DFT results

Experimentally, NaBiO3 (R-3) has a = 5.567, c = 15.989 Å (ilmenite, powder neutron diffraction) and a density of 6.5 g/cm³ (given as relative density). When ilmenite-type NaBiO3 is calculated with GGA-PBEsol, the a is 5.606 Å, the cell parameter along the c axis is 16.00 Å, the mass per unit volume is 6.403 g/cm3 and the mean nearest-neighbour distance is 2.157 Å.
When NaBiSn2O6 (P4mm) (at 4.5 GPa) is calculated with r²SCAN, the me* is 0.31 m₀.
When α-Ti (P63/mmc) (-1.6% biaxial strain in the (0001) plane) is calculated with EAM (force field), the ΔE vs. the undeformed cell is 5.648 meV atom⁻¹ and the half-trace of the in-plane stress tensor (compression negative) is -3.422 GPa.
When TaRu3 (Pm-3m) is calculated with GGA-PBE, the V/N is 15 Å³/atom.
When WSnS4 (P3m1) is calculated with LDA, the electronic DOS in a window of about ±0.2 eV centered on the Fermi energy is 0.258 states/eV per atom.
When MgScGaSnN4 (Pm) (+3.6% biaxial strain in the (100) plane) is calculated with GGA-PBEsol (remark: doubtful), the average ε∞ is 6.741.
As measured, HgPSe3 (C2/c) has a volume of 25.06 Å³/atom (diffraction). We ran PBE+D3(BJ) on HgPSe3 (C2/m) and found that its V/N is 25 Å³/atom.
When Hf2ZrO6 (I4/mmm) (at 8 GPa) is calculated with r²SCAN, the a is 3.540 Å, the cell parameter along the c axis is 15.02 Å, the mass per unit volume is 9.603 g/cm3, the mean nearest-neighbour distance is 2.164 Å, the shortest center-to-vertex distance in the O coordination polyhedron is 2.162 Å and the largest O–ligand distance in the first coordination shell is 2.177 Å.